| Formula | Symmetry | Theory | Energy of formation [eV/atom] | observed |
|---|---|---|---|---|
| K<sub>3</sub>CdB<sub>5</sub>O<sub>10</sub> | P2<sub>1</sub>/c, No. 14 | r²SCAN+D4 | -2.42 | - |
| Pd2In3 | P-3m1 | rVV10 | -0.42 | formation enthalpy -276.1 kJ/mol (powder, 320 K, tin solution calorimetry) |
| Ni2TiSn | Fm-3m | r²SCAN+rVV10 | -0.46 | formation enthalpy -187 kJ/mol (298 K, direct reaction calorimetry) |
| NaFeO2 | Pna21 | r²SCAN+rVV10 | -1.81 | formation enthalpy -698.3 kJ/mol (orthorhombic, 298 K) |
| CsB3O5 | P212121 | hybrid DFT (HSE06) | -2.52 | - |
| fluorite-type cobalt disilicide | - | r²SCAN-L | -0.34 | formation enthalpy -24.6 kcal/mol (298 K) |
| monoclinic germanium monophosphide | - | BEEF-vdW, with its ensemble's spread | -0.02 | formation enthalpy -21 kJ/mol (298.15 K) |
| HoPt<sub>3</sub> | Pm-3m, No. 221 | DFT (PBEsol) | -1.05 | - |
| orthorhombic platinum monosilicide | - | revTPSS | -0.69 | formation enthalpy -120 kJ/mol (298.15 K) |
| AlB2-type titanium diboride | - | LAK | -1.09 | formation enthalpy -1.119 eV/atom (298 K) |
| honeycomb sodium iridate | - | DFT (r2SCAN) | -1.37 | - |
| half-Heusler TiPtSn | - | OFR2 | -0.90 | - |
| V<sub>2</sub>CAs | P6<sub>3</sub>/mmc, No. 194 | RPBE | -0.49 | - |
| K3SmGa3B12S12I | P6322 | vdW-DF-cx | -0.83 | - |
| huntite-type yttrium aluminium borate | - | r²SCAN+D4 | -3.12 | - |
| åkermanite (dicalcium magnesium disilicate) | - | rVV10 | -3.13 | formation enthalpy -3875.2 kJ/mol (298 K) |
| matlockite-type bismuth(III) oxybromide | - | PBE+D3 | -1.19 | formation enthalpy -297 kJ/mol |
| L21 Pd<sub>2</sub>TiIn | - | MS2 | -0.61 | - |
| PrLuSe<sub>3</sub> | Cmcm, No. 63 | HSEsol | -2.14 | - |
| half-Heusler ZrCoSb | - | DFT (r2SCAN) | -0.77 | - |
| zvyagintsevite (Pd<sub>3</sub>Pb) | - | optB88-vdW | -0.28 | formation enthalpy -118 kJ/mol (give or take 0.032, by direct synthesis calorimetry) |
| perovskite dysprosium ferrite | - | DFT (LDA) | -2.76 | formation enthalpy -1379 kJ/mol (compiled experimental thermochemistry) |
| Hg3AsS4Br | P63mc | DFT (PBEsol) | -0.24 | - |
| CsYTe3O8 | R-3 | SCAN | -1.85 | - |
| IrGe | Pnma, No. 62 | PET-OMat (a learned potential that was trained on PBE), at its own relaxed structure and not DFT's | -0.32 | formation enthalpy -66.2 kJ/mol (by direct synthesis calorimetry) |
| red bronze KMo<sub>3</sub>O<sub>9</sub> | - | BEEF-vdW | -2.02 | - |
| MgCr2O4 | Fd-3m | optB86b-vdW | -2.39 | formation enthalpy -1771.1 kJ/mol (spinel, 298 K) |
| cubic niobium(III) nitride | - | revPBE | -0.81 | NbN (phase not stated): formation enthalpy -56.2 kcal/mol (298 K) |
| sillenite bismuth silicon oxide | - | optB86b-vdW | -1.50 | - |
| NaCrSi<sub>2</sub>O<sub>6</sub> | C2/c, No. 15 | PBE+D3 | -2.51 | - |
| antifluorite diberyllium carbide | - | BEEF-vdW, with its ensemble's spread | -0.21 | formation enthalpy -28 kcal/mol (298 K) |
| antifluorite sodium monosulfide | - | PBE0 | -1.19 | formation enthalpy -365 kJ/mol (298 K, thermochemical tables) |